First-principles data

- Ruddlesden-Popper ZrSr2O4 in I4/mmm, No. 139: revTPSS directionally averaged hole effective mass (harmonic mean) 1.469 m_e
- orthorhombic AlYS3 in Imma, No. 74: HSE06@PBE theoretical energy band gap 2.19 eV
- rutile SnO2 in P4_2/mnm, No. 136, pressure: 6 GPa: DFT (LDA) crystal density 7.188 g/cm³, mean nearest-neighbour distance 2.022 Å, average Sn-site bond length (4 nearest neighbors) 2.034 Å; vs measured: SnO2 (tetragonal, P42/mnm) at ambient pressure: density 6950 kg/m³ (293 K)
- AsCl3 in P212121: r2SCAN+D3(BJ) electron effective mass m* 1.06 m_e
- Na2HOI in Pnma: DFT-PBEsol (remark: doubtful) directionally averaged hole effective mass (harmonic mean) 2.737 m_e
- hexagonal ordered ScIn0.5Ga0.5O3 in P-6m2, No. 187: DFT-PBE electron effective mass m* 0.38 m_e
- rhombohedral Cu2Ni2Co in R3m, No. 160, pressure: 15 GPa: DFT-PBEsol volume per atom 10.1 Å3/atom
- B2 NiBe, (001) in-plane biaxial strain of +1.6%, no out-of-plane cell relaxation: DFT-PBEsol (remark: without LO-TO splitting) top zone-centre optical mode 478 cm-1
- orthorhombic BiCuH4 in Cmmm, No. 65: r2SCAN+D3(BJ)-ATM electronic DOS in a window of about ±0.2 eV centered on the Fermi energy 0.176 states/eV per atom
- CdY2S4 thiospinel, pressure: 1.5 GPa: DFT-PBEsol (remark: doubtful) average high-frequency dielectric constant 6.512, static refractive index n(0) averaged over directions 2.552
- monoclinic Ni3IrSi4 in Pm, No. 6: DFT-PBE volume per atom 12.9 Å3/atom
- tetragonal BiCuOTe in P4/nmm, No. 129, (001) biaxial strain, ε = -0.5%: MACE-MPA-0 (machine-learned potential) E_strain 0.361 meV atom⁻¹, ⟨σ∥⟩ (tension positive) -0.583 GPa
- trigonal AlInCO in P3m1, No. 156: DFT-PBEsol lattice parameter along the a axis 3.419 Å, c-axis lattice parameter 5.403 Å, crystal density 5.156 g/cm³, mean nearest-neighbour distance 1.993 Å, shortest Al nearest-neighbour distance 1.915 Å, distance from Al to its farthest first-shell neighbor 2.017 Å
- InAlPSb in P-4m2: MACE-MPA-0 (machine-learned potential) (remark: without LO-TO splitting) top zone-centre optical mode 349 cm-1
- rock salt LaAs in Fm-3m, No. 225, +0.5% strain applied along the [111] axis: revPBE+D3(BJ) E_strain 0.183 meV atom⁻¹, uniaxial stress (+ tensile, − compressive) 0.397 GPa
- Ba2Fe2OS2F2 in I4/mmm, -2.4% uniaxial strain along [001]: DFT-PBEsol lattice parameter along the a axis 4.068 Å, c-axis lattice parameter 18.64 Å, crystal density 5.431 g/cm³, mean nearest-neighbour distance 2.400 Å, shortest S nearest-neighbour distance 2.571 Å, distance from S to its farthest first-shell neighbor 2.571 Å; vs measured: unstrained Ba2Fe2OS2F2 (I4/mmm): a = 4.124, c = 19.088 Å
- ZrTi4N5 in Immm: DFT-r2SCAN lattice parameter along the a axis 3.051 Å, unit cell dimension b 4.336 Å, c-axis lattice parameter 15.26 Å, crystal density 5.803 g/cm³, mean nearest-neighbour distance 2.125 Å, shortest N nearest-neighbour distance 2.114 Å
- orthorhombic IrGe in Pnma, No. 62, (001) biaxial strain, ε = +1%: optB88-vdW electronic DOS in a window of about ±0.2 eV centered on the Fermi energy 0.591 states/eV per atom, E_strain 2.775 meV atom⁻¹, ⟨σ∥⟩ (tension positive) 2.547 GPa
- orthorhombic TaMo2TiO8 in Pmm2, No. 25: rVV10 electronic DOS in a window of about ±0.4 eV centered on the Fermi energy 0.388 states/eV per atom
- trigonal ordered PbHgS1.5Se0.5 in P3m1, No. 156, pressure: 4.5 GPa: DFT-PBE directionally averaged hole effective mass (harmonic mean) 0.278 m_e
- hexagonal ordered Ta0.5Nb0.5C in P-6m2, No. 187: DFT-PBE ΔEf -0.22 eV atom⁻¹
- tetragonal ScMg2SbO2 in I4/mmm, No. 139, pressure: 4 GPa: PW91 electronic DOS in a window of about ±0.2 eV centered on the Fermi energy 0.024 states/eV per atom
- trigonal ordered Hg0.5Cd0.5Se in P3m1, No. 156, [1-100], [0001] shear strain component = +1.5%: DFT-PBEsol mean nearest-neighbour distance 2.646 Å, shortest Cd nearest-neighbour distance 2.640 Å, distance from Cd to its farthest first-shell neighbor 2.650 Å
- rhombohedral ordered Ga0.5Al0.5As0.5Sb0.5 in R3m, No. 160: DFT-PBEsol directionally averaged hole effective mass (harmonic mean) 0.114 m_e